GGA-PBE gives O substituting for N (site 2 of 3) in Ti4NbN5 (R-3m) (6.67% O) a cell parameter a of 3.024 Å, a c-axis length of 37.41 Å, an avg. dopant–NN distance (6 neighbors) of 2.243 Å and a change in cell volume per atom of 0.460 %.

GGA-PBEsol gives a (111) film of Co (about 8 Å thick) a cell parameter a of 2.451 Å, a mean nearest-neighbour (NN) spacing of 2.389 Å and a thickness between the outermost atoms of 5.902 Å.

r²SCAN gives substitutional Al on the Zn site (Al_Zn) in chalcopyrite zinc germanium arsenide (site fraction 1/8) a cell parameter a of 5.701 Å, a c-axis length of 11.25 Å, an avg. dopant–NN distance (4 neighbors) of 2.473 Å and a change in cell volume per atom of 1.304 %.

r²SCAN gives As substituting for Se (site 5 of 5) in a sheet of Ga6Se5S (1 in 15) a cell parameter a of 3.759 Å, a unit-cell parameter b of 19.52 Å, a thickness between the outermost atoms of 4.793 Å, an avg. dopant–NN distance (3 neighbors) of 2.396 Å and a change in the in-plane area per atom of 0.886 %.

r²SCAN predicts that Pb substituting for Sn in bct Sn (I4/mmm) (6.25% Pb) has a cell parameter a of 4.042 Å, a c-axis length of 3.376 Å, an avg. dopant–NN distance (10 neighbors) of 3.393 Å and a change in cell volume per atom of 1.676 %.

r2SCAN+D3(BJ) gives Bi substituting for Te in ZrPtSe3Te (P3m1) (1 in 4) a cell parameter a of 3.825 Å, a c-axis length of 11.63 Å, an avg. dopant–NN distance (3 neighbors) of 2.737 Å and a change in cell volume per atom of -0.796 %.

GGA-PBE gives Mn substituting for Cu (site 1 of 2) in Cu2InGaS4 (I-4) (1 in 8) a cell parameter a of 5.510 Å, a c-axis length of 11.03 Å, an avg. dopant–NN distance (4 neighbors) of 2.385 Å and a change in cell volume per atom of 1.454 %.

GGA-PBEsol gives GeSi13 (No. 8) a cell parameter a of 12.78 Å, a unit-cell parameter b of 3.856 Å and a c-axis length of 11.56 Å.

GGA-PBEsol gives CdCuS2 (No. 156) a cell parameter a of 3.807 Å, a c-axis length of 6.507 Å, a D_calc of 4.881 g/cm³, a mean nearest-neighbour (NN) spacing of 2.318 Å and a shortest interatomic contact of 2.254 Å.

GGA-PBE predicts that substitutional Sb on the Pb site (Sb_Pb) in rock-salt lead telluride (No. 225) (site fraction 1/16) has a cell parameter a of 6.547 Å, an avg. dopant–NN distance (6 neighbors) of 3.191 Å and a change in cell volume per atom of -0.671 %.

GGA-PBE gives MgCuP (No. 62) a cell parameter a of 6.529 Å, a unit-cell parameter b of 3.851 Å and a c-axis length of 7.147 Å. Experiment gives it a = 6.532, b = 3.835, c = 7.17 Å (X-ray diffraction, on the paper's own axes).

GGA-PBE predicts that tungsten trioxide (No. 2) has a cell parameter a of 7.625 Å, a unit-cell parameter b of 7.649 Å and a c-axis length of 7.819 Å.

GGA-PBE predicts that SnSi3C4 (No. 160) has a cell parameter a of 3.225 Å and a c-axis length of 31.79 Å.

GGA-PBE gives La2ScAlO6 (R-3) a cell parameter a of 5.615 Å, a c-axis length of 13.53 Å, a D_calc of 6.009 g/cm³, a mean nearest-neighbour (NN) spacing of 2.046 Å and a shortest interatomic contact of 1.933 Å.

PBE+D3(BJ) predicts that substitutional Cl on the S site (Cl_S) (site 3 of 3) in Hf2ZrS3Se3 (No. 156) (site fraction 1/12) has a cell parameter a of 3.664 Å, a c-axis length of 17.77 Å, an avg. dopant–NN distance (3 neighbors) of 2.668 Å and a change in cell volume per atom of -0.060 %.

r²SCAN predicts that Sb substituting for Si (6-fold site) in NbReSi (P31m) (1 in 9) has a cell parameter a of 6.773 Å, a c-axis length of 3.479 Å, an avg. dopant–NN distance (6 neighbors) of 2.675 Å and a change in cell volume per atom of 3.461 %.

DFT-LDA gives Cr substituting for W in WMo2C3 (P-6m2) (1 in 4) a cell parameter a of 2.864 Å, a c-axis length of 8.346 Å, an avg. dopant–NN distance (6 neighbors) of 2.125 Å and a change in cell volume per atom of -1.634 %.

PBE+D3(BJ) gives Bi substituting for Se (site 1 of 2) in γ-GaSe (R3m) (under +2% of biaxial strain in the (0001) plane, 1 in 14) a cell parameter a of 3.855 Å, a c-axis length of 23.42 Å, an avg. dopant–NN distance (3 neighbors) of 2.684 Å and a change in cell volume per atom of -0.098 %.

GGA-PBE predicts that substitutional Mo on the Re site (Mo_Re) in BaSrLiReO6 (No. 216) (site fraction 1/4) has a cell parameter a of 8.082 Å, an avg. dopant–NN distance (6 neighbors) of 1.931 Å and a change in cell volume per atom of 0.255 %.

r²SCAN predicts that CsBa2PI2 (No. 187) has a cell parameter a of 4.715 Å and a c-axis length of 13.87 Å.

GGA-PBE gives zinc-blende BP (F-43m) a cell parameter a of 4.548 Å. Experiment gives it a = 4.538 Å (zinc blende, single crystal, 100 K, single-crystal XRD).

GGA-PBE predicts that Li2VAlO4 (No. 10) has a cell parameter a of 5.092 Å, a unit-cell parameter b of 2.843 Å and a c-axis length of 5.137 Å.

GGA-PBEsol predicts that substitutional Ga on the Zn site (Ga_Zn) in CdZnSeTe (No. 160) (site fraction 1/7) has a cell parameter a of 4.313 Å, a c-axis length of 21.07 Å, an avg. dopant–NN distance (4 neighbors) of 2.673 Å and a change in cell volume per atom of 1.559 %.

GGA-PBEsol gives substitutional C on the N site (C_N) (site 2 of 5) in YSc3AlN5 (No. 44) (x_C = 20%) a cell parameter a of 3.181 Å, a unit-cell parameter b of 4.500 Å, a c-axis length of 16.12 Å, an avg. dopant–NN distance (6 neighbors) of 2.313 Å and a change in cell volume per atom of 1.508 %.

GGA-PBEsol predicts that In3PAs2 (No. 44) has a cell parameter a of 4.258 Å, a unit-cell parameter b of 12.78 Å, a c-axis length of 6.015 Å, a D_calc of 5.331 g/cm³, a mean nearest-neighbour (NN) spacing of 2.579 Å and a shortest interatomic contact of 2.550 Å.

GGA-PBEsol predicts that SrAuSi3 (No. 107) (+0.75% biaxial strain in the (001) plane, indexed on the ordered cell) has a cell parameter a of 4.413 Å and a c-axis length of 9.830 Å. Measurements on unstrained SrAuSi3 (I4mm) find a = 4.409, c = 9.947 Å.

GGA-PBE predicts that substitutional Sn on the Si site (Sn_Si) (site 4 of 4) in GeSi2N4 (No. 6) (site fraction 1/8) has a cell parameter a of 7.931 Å, a unit-cell parameter b of 3.029 Å, a c-axis length of 7.890 Å, an avg. dopant–NN distance (4 neighbors) of 2.000 Å and a change in cell volume per atom of 4.179 %.

r²SCAN gives RuAl2 (Fddd) a cell parameter a of 4.706 Å, a unit-cell parameter b of 7.979 Å and a c-axis length of 8.783 Å. Experiment gives RuAl2 (Fddd) a = 4.715 Å (on the paper's own axes).

GGA-PBEsol predicts that substitutional Si on the As site (Si_As) in CuAu-ordered Ga2PAs (site fraction 1/8) has a cell parameter a of 3.916 Å, a c-axis length of 5.550 Å, an avg. dopant–NN distance (4 neighbors) of 2.368 Å and a change in cell volume per atom of -0.262 %.

r²SCAN gives GaAl5As6 (No. 8) a cell parameter a of 14.89 Å, a unit-cell parameter b of 4.006 Å and a c-axis length of 9.561 Å.

r²SCAN gives substitutional Ge on the P site (Ge_P) (site 1 of 4) in Cu4SnP10 (No. 160) (site fraction 1/20) a cell parameter a of 7.260 Å, a c-axis length of 17.88 Å, an avg. dopant–NN distance (4 neighbors) of 2.360 Å and a change in cell volume per atom of 0.274 %.

GGA-PBEsol gives Tl3Al3P3SbAs2 (P31m) a cell parameter a of 7.230 Å and a c-axis length of 6.837 Å.